Mg4CuGaO6 (P2/m), at 8 GPa by HSE06 => calculated smallest direct gap 2.331 eV
ordered Ge0.125Si0.875 (Pm), uniaxially strained by -2.4% along [001] by B3PW91 => calculated band gap 1.2 eV
ordered Mg0.5Zn0.5O (R-3m), ε_biax = +1% in the (0001) plane by PBEsol => volume 10 Å³/atom
NbP (niobium phosphide) (P-6m2), using the WP cell parameters by WC => density of states within about 0.2 eV of the Fermi level 0.284 states/eV per atom, mean Fermi velocity 3.599 10⁵ m/s
ordered Ga0.75Al0.25P (R3m), under an applied pressure of 3 GPa by PET-OMat-S (machine-learned potential) => volume 20 Å³/atom
ordered Sn0.1Si0.4Ge0.5 (Cm), uniaxially strained by -0.75% along [010] by PBEsol => lattice constant a 13.23 Å, lattice constant b 3.966 Å, lattice constant c 9.787 Å, density 4.407 g/cm³, mean distance to the nearest neighbour 2.413 Å, shortest distance from Sn to its first shell of neighbours 2.575 Å
Ag2Se (silver selenide) (Cmcm), relaxed from Pnma by LDA => elastic Debye temperature 149.1 K; vs measured: Ag2Se (P212121): Debye temperature 141 K (298 K)
WMoS2Te2 (P-6m2) by rev-vdW-DF2 => volume 21 Å³/atom
TiMoN2 (P-3m1), ε_biax = +1% in the (0001) plane by r²SCAN (remark: doubtful) => density of states within about 0.2 eV of the Fermi level 0.320 states/eV per atom
Pb2ZrTiO6 (PZT 50/50) (Pmm2), ε_biax = -2.25% in the (100) plane by PBE => volume 14 Å³/atom
CoPtCu6 (P-6m2), ε_biax = +0.75% in the (0001) plane by MACE-MPA-0 (machine-learned potential) => energy relative to the unstrained cell 1.219 meV/atom, mean in-plane stress, positive in tension 2.048 GPa
ZrSi (zirconium monosilicide) (Cmmm) by PBEsol => volume 18 Å³/atom; vs measured: ZrSi (Cmcm): volume 17.49 Å³/atom (diffraction)
AlH3 (R-3c), +2% uniaxial strain along [0001] by PBEsol => calculated band gap 2.2 eV; vs measured: unstrained AlH3 (R-3c): optical gap 3.72 eV (powder, UV-vis diffuse reflectance absorption edge)
wurtzite ZnO (P63mc) by PBEsol => bulk modulus 146 GPa; vs measured: bulk modulus 139 GPa (wurtzite, low-temperature limit)
Ga4PAsSb2 (Cm), ε_biax = +0.8% in the (001) plane by SevenNet-0 (machine-learned potential) => energy relative to the unstrained cell 0.709 meV/atom, mean in-plane stress, positive in tension 0.541 GPa
Pb2SnSeTe2 (Imm2), ε_biax = +0.8% in the (010) plane by WC => calculated band gap 0.3 eV
Pr2V2O7 (Fd-3m) by SCAN => net moment 0.5 μB/atom
B32 LiGa by RPBE (remark: doubtful: it includes the strain energy of another functional's geometry) => energy of formation -0.3 eV/atom; vs measured: formation enthalpy -69 kJ/mol, or -0.36 eV per atom (by direct reaction calorimetry)
PdAuSn2 (P-3m1) by BLYP => density of states within about 0.2 eV of the Fermi level 0.401 states/eV per atom, mean Fermi velocity 8.472 10⁵ m/s
In2GaAlO6 (P-6m2) by r²SCAN => bulk modulus 203 GPa
Cu4In7Sn (P-43m) by MACE-MPA-0 (machine-learned potential) => energy of formation 0.0 eV/atom
MgTe (magnesium telluride) (P6_3mc), uniaxially strained by +2% along [11-20] by PBEsol => volume 34 Å³/atom
Li7VO6 (R3) by PBE+U => volume 9 Å³/atom
ZnIn2Se4 (I-4), +1% biaxial strain in the (001) plane by PBE => volume 29 Å³/atom; vs measured: unstrained ZnIn2Se4 (I-4): volume 26.60 Å³/atom (diffraction)
AgCuAl2 (P3m1) by PBEsol (remark: without LO-TO splitting) => top optical phonon 336 cm-1
ordered W0.5Mo0.5S2, 2D form, +6% in-plane uniaxial strain perpendicular to the shortest lattice vector by GFN1-xTB (tight binding) => calculated smallest direct gap 1.416 eV
CdZn11 (Pmm2), ε_biax = +0.5% in the (100) plane by PBE (remark: doubtful) => density of states within about 0.4 eV of the Fermi level 0.258 states/eV per atom
tetragonal barium titanate, uniaxially strained by -3% along [001] by GW (G0W0@LDA) => calculated band gap 3.3 eV; vs measured: unstrained BaTiO3 (tetragonal, P4mm): band gap 3.3 eV
SnZrO3 (Pm-3m), relaxed from Pmmm by r²SCAN => volume 14 Å³/atom
hexagonal WC (P-6m2) by MACE-MPA-0 (machine-learned potential) => elastic constant C44 231.1 GPa, Poisson's ratio (Hill average) 0.280, longitudinal speed of sound in a polycrystal 7.260 km/s, transverse speed of sound in a polycrystal 4.013 km/s, elastic Debye temperature 613.1 K; vs measured: C44 328 GPa (single crystal), Poisson's ratio 0.21 (ceramic), longitudinal speed of sound 7.04 km/s (ceramic, hot-pressed, 2.8 wt% W2C, about 1% porosity), transverse speed of sound 3.98 km/s, Debye temperature 617 K (from elastic constants, per gram-atom of alloy)
RuRhBr6 (P-31m) by PBE+D3(BJ) => largest spin moment on one atom 0.684 μB
FeNi (Pm-3m), on the lattice of FePd by PBEsol => density of states within about 0.2 eV of the Fermi level 1.827 states/eV per atom, mean Fermi velocity 2.437 10⁵ m/s, spin polarisation near the Fermi level -80.30 %, largest spin moment on one atom 3.015 μB; vs measured: unstrained Fe0.5Ni0.5 (alloy, Fm-3m): ordered moment 2.54 μB (single crystal, for Fe, 300 K, disordered, neutron scattering)